At the AM05 level, HgCdSSe [P63mc] shows an enthalpy of formation of -0.36 eV per atom. According to v2-sregTM, RuCoPbO6 [P312, trigonal] (external pressure of 8 GPa) has a net spin moment of 0.31 μB per atom. At the GGA-PBEsol level, Zr4TeS3 [Pmm2, orthorhombic] shows a density of electronic states g(E) within roughly 0.4 eV on either side of the Fermi level of 0.430 states/eV per atom, a VRH shear modulus G of 78.55 GPa, a polycrystalline Young's modulus (Hill) of 197.0 GPa, a max. Γ phonon freq. (computed cell) of 353.9 cm-1, a Poisson's ratio (Voigt–Reuss–Hill average) of 0.254 and an aggregate compressional wave velocity V_P of 6.036 km/s. At the DFT-LDA level, AgAlS2 [P3m1, trigonal] ((11-20) biaxial strain, ε = +0.75%) shows a strain energy of 1.202 meV per atom and an avg. in-plane stress (+ = tension) of 1.443 GPa. According to r²SCAN, YCu2Al3 [P6/mmm, hexagonal] has a cell parameter a of 5.311 Å, a cell length c of 4.033 Å, a mass density of 5.004 g/cm3 and an avg. NN distance r_NN of 2.622 Å. At the r²SCAN level, Zr2MoCu [P4/mmm] (on the lattice of Zr2MoAu) shows a frequency of the lowest Γ-point optical mode (negative values denote imaginary frequencies) of 87.75 cm-1. At the GGA-PBEsol level, Sc2MoO6 [I-42m, tetragonal] (remark: without LO-TO splitting) shows a highest optical phonon frequency at Γ of 956 cm-1. At the r²SCAN level, Ta4Nb3 [P6/mmm, hexagonal] shows a frequency of the lowest Γ-point optical mode (negative values denote imaginary frequencies) of 75.92 cm-1. At the rVV10 level, MgPt3O8 [R-3m, rhombohedral] shows a bulk modulus B of 75 GPa. According to GGA-PBEsol, Mg3N2 [R-3c, rhombohedral] (-0.5% uniaxial strain parallel to [0001]) (remark: without LO-TO splitting) has a highest optical phonon frequency at Γ of 556 cm-1. According to GGA-PBEsol, ZnC4H4Se3S [P1, triclinic] (remark: doubtful) has a directional harmonic mean hole mass ⟨1/m_h*⟩⁻¹ of 2.045 m_e. According to HSE, In4As3N [Pm-3m, cubic] (remark: doubtful: the cell and its end members may not have kept one structure) has a formation energy referenced to the Fm-3m phases of InN and InAs of 318.9 meV per atom. At the revTPSS level, YCoSi [P4/nmm, tetragonal] shows a density of electronic states g(E) within roughly 0.2 eV on either side of the Fermi level of 0.835 states/eV per atom, a spin polarization near E_F of 8.83 % and a largest atomic spin magnetic moment of 0.062 μB. At the HSE level, Ga3AlN4 [I-42m, tetragonal] ((001) biaxial strain, ε = +1.2%) shows a calculated direct gap E_g,dir of 3.505 eV. Experiment gives Ga3AlN4 (alloy, P63mc) a band gap of 3.95 eV (film, 106 nm, 300 K, spectroscopic ellipsometry). At the HSE level, BaSr5Si2O10 [Fmm2, orthorhombic] ((001) biaxial strain, ε = -2.4%) shows a calculated direct gap E_g,dir of 5.265 eV. According to HSE, InGaAl2P4 [P-42m] (+0.8% uniaxial strain along [001]) has an average volume per atom of 21.7 Å^3/atom.